DFT results

Q: What does DFT-r2SCAN give for MnNiIrAl [F-43m]?
A: The volume per atom is 13 Å³ per atom.

Task: estimate the DFT-r2SCAN result for V₃LiO₂N₂ [P6₃/mmc].
Answer: volume per atom 8 Å³ per atom

Task: estimate the DFT-PBE result for V₆Ta₂Zr [P3̄m1].
Answer: volume per atom 16 Å³ per atom

Q: What does DFT-HSE06 give for BP [I4̄3d]?
A: The volume per atom is 11 Å³ per atom.
As measured, BP (F-43m) has a volume of 11.77 Å³/atom (diffraction).

Q: What does DFT-PBE give for V₄NbTi [F4̄3m]?
A: The volume per atom is 15 Å³ per atom.

Task: estimate the r2SCAN+rVV10 result for Na₂HgO₂H₂ [I4/mmm].
Answer: volume per atom 15 Å³ per atom

Task: estimate the DFT-r2SCAN result for RhRuCs₂H₆ [P3̄m1].
Answer: volume per atom 17 Å³ per atom

Task: estimate the DFT-r2SCAN result for HoAuSn [F-43m].
Answer: volume per atom 25 Å³ per atom
As measured, it has a volume of 24.22 Å³/atom (diffraction).

Task: estimate the DFT-r2SCAN result for elpasolite YNaRb₂F₆.
Answer: volume per atom 17 Å³ per atom
Experimentally, it has a volume of 17.59 Å³/atom (diffraction).

Task: estimate the DFT-r2SCAN result for Ru₂FeO₆ [P4₂/mnm].
Answer: volume per atom 10 Å³ per atom

Task: estimate the r2SCAN+rVV10 result for EuLiAs [P6₃/mmc].
Answer: volume per atom 22 Å³ per atom

Task: estimate the DFT-PBE result for GaTbF₆ [Imma].
Answer: volume per atom 21 Å³ per atom

Task: estimate the r2SCAN+rVV10 result for CoAgF₅ [C2/c].
Answer: volume per atom 13 Å³ per atom
When it is measured, the volume is 13.41 Å³/atom (293 K, diffraction).

Task: estimate the DFT-r2SCAN result for KPuO2(CO3) [P63/mmc].
Answer: volume per atom 14 Å³ per atom
Experiment gives KPuO2(CO3) (P63/mmc) a volume of 13.78 Å³/atom (diffraction).

Task: estimate the DFT-r2SCAN result for RuNbGe [Pnma].
Answer: volume per atom 15 Å³ per atom

Q: What does DFT-PBEsol give for VLiAs [P4/nmm]?
A: The volume per atom is 15 Å³ per atom.